At the r2SCAN level, Pt8Ni2ZnHg (I4/mmm) shows a volume of 14.8 Å³ per atom.
At the HSE03 level, TaTiNb4Si4 (P4/m) shows a volume of 15.5 Å³ per atom.
According to HSE06, Au3Ag2 (C2/m) (at 8 GPa) has a volume of 16.6 Å³ per atom.
At the HSE06 level, Sn2Cd3STe4 (R3m) shows a volume of 35.7 Å³ per atom.
According to HSEsol, CaCu2InS4 (I-42m) has a volume of 19.3 Å³ per atom.
According to WC, aluminium nitride (Fm-3m) ((001) in-plane biaxial strain of -1.2%) has a volume of 8.2 Å³ per atom. As measured, unstrained AlN (P63mc) has a volume of 10.43 Å³/atom (diffraction).
At the LDA level, ReIr5 (Cmmm) ((001) in-plane biaxial strain of -1.5%) shows a volume of 13.7 Å³ per atom.
According to r2SCAN, NaAg3TiSe4 (P-43m) has a volume of 27.0 Å³ per atom.
According to HSE06, SrCu (R-3m) has a volume of 32.3 Å³ per atom.
At the optB86b-vdW level, VGeW (I4mm) shows a volume of 14.6 Å³ per atom.
According to r2SCAN, MnNi2Ga (Fm-3m) has a volume of 12.0 Å³ per atom.
According to MS1, Cd2YSi2 (I4/mmm) has a volume of 20.6 Å³ per atom.
According to PBEsol, Mg3Mn2HgS6 (P3m1) (remark: not the ground state) has a volume of 22.5 Å³ per atom.
According to HSE06, InGa2Al3As6 (P3m1) ((0001) in-plane biaxial strain of +1.5%) has a volume of 24.4 Å³ per atom.
According to TM, WPd3 (I4/mmm) (uniaxial [110] strain of +2%) has a volume of 14.8 Å³ per atom.
At the r2SCAN level, YBO2Se (Cmc21) shows a volume of 19.4 Å³ per atom.